First-principles data

formula & space group & case & method & average volume per atom [Å^3/atom] & expt. \\
\hline
Ta₃VB₄ & Pm & - & DFT (PBE) & 10.9 & - \\
HfZr₄C₂N₃ & R3m & at 8 GPa & SCAN & 11.9 & - \\
Ruddlesden–Popper Na₂La₂Ti₃O₁₀ & - & ε_biax = +3% in the (001) plane & DFT (PBEsol) & 12.7 & unstrained Na2La2Ti3O10 (I4/mmm): volume = 12.36 Å³/atom (diffraction) \\
AgAsSe₂ & R3̄m & - & DFT (PBEsol) & 20.6 & volume = 22.54 Å³/atom (diffraction) \\
GaAlP₂ & R3m & - & DFT (PBE) & 21.1 & - \\
Ag₃Cu₃Sn₂ & Pmm2 & ε_biax = -3% in the (001) plane & DFT (PBEsol) & 15.9 & - \\
Co2As & P4/nmm & - & PET-OMat-S (machine-learned potential) & 12.3 & Co2As (P-62m): volume = 12.40 Å³/atom (diffraction) \\
BaFe₂SnO₆ & P4/mmm & - & PET-OMat-S (machine-learned potential) & 12.3 & - \\